1. Sr2TiZrSe6 (space group P4/mmm): DFT (PBEsol) average volume per atom 26.1 Å3/atom
2. Pb2O3 (space group Cmcm), -1% uniaxial strain along [100]: PET-MAD-S 1.6 (machine-learned potential) average volume per atom 15.3 Å3/atom; vs experimental value: unstrained Pb2O3 (P21/c): volume 15.28 Å³/atom (diffraction)
3. Pt-Ag compound Pt₃Ag (space group Cmmm, no. 65), [001] axis strained uniaxially by -0.5%: DFT (PBEsol) average volume per atom 15.2 Å3/atom; vs experimental value: unstrained Pt3Ag (Pm-3m): volume 14.83 Å³/atom (diffraction)
4. LiFeP (lithium iron phosphide) (space group P4/nmm, no. 129), [001] axis strained uniaxially by +1.5%: DFT-LDA average volume per atom 12.7 Å3/atom
5. SrCa₂F₆ (strontium calcium fluoride) (space group I4/mmm, no. 139): DFT (PBE) average volume per atom 14.9 Å3/atom
6. Ni-Ag-Al compound Ni₂AgAl (space group Fm3̄m, no. 225): PET-OMat-S (machine-learned potential) average volume per atom 13.1 Å3/atom
7. MgZn₂O₃ (magnesium zinc oxide) (space group Cm, no. 8), under biaxial strain of +1% in the (010) plane: MACE-MPA-0+D3(BJ) (machine-learned potential) average volume per atom 12.2 Å3/atom
8. ordered Sn₀.₅Ge₀.₅S₁.₅Se₀.₅ (space group Ima2, no. 46): DFT (PBEsol) average volume per atom 22.0 Å3/atom
9. GaAlNAs (space group P3m1, no. 156), under biaxial strain of -3% in the (0001) plane: r2SCAN meta-GGA average volume per atom 15.8 Å3/atom
10. osbornite (titanium nitride), [111] axis strained uniaxially by +1.6%: MEAM (force field) average volume per atom 9.6 Å3/atom; vs experimental value: unstrained TiN (Fm-3m): volume 9.51 Å³/atom (diffraction)
11. CoNi4Si10 (space group I4/m), +2% biaxial strain in the (001) plane: r2SCAN meta-GGA average volume per atom 13.0 Å3/atom
12. stannite Cu2CdSnS4 (space group I-42m): DFT-LDA average volume per atom 20.2 Å3/atom